Calculated properties

* BaAg2SiO4 in I-42m: hybrid DFT (HSE06) net magnetization 0.00 μB/atom
* boron monophosphide in I-43d: hybrid DFT (HSE06) net magnetization 0.00 μB/atom
* CsBeTaO4 in F-43m: DFT (r2SCAN) net magnetization 0.00 μB/atom
* GdInSe2 in R-3m: r²SCAN+rVV10 net magnetization 0.00 μB/atom
* YbPb in P4/mmm: DFT (r2SCAN) net magnetization 0.00 μB/atom
* alpha-cobalt(II) metavanadate in C2/m: r²SCAN+U+rVV10 net magnetization 0.00 μB/atom [experiment: saturation moment per atom 0.5 μB (powder, in a saturating field, 2 K, SQUID-VSM)]
* Sr2HfTiO6 in R32: DFT (r2SCAN) net magnetization 0.00 μB/atom
* BaPt2As2 in P4/nmm: DFT (r2SCAN) net magnetization 0.00 μB/atom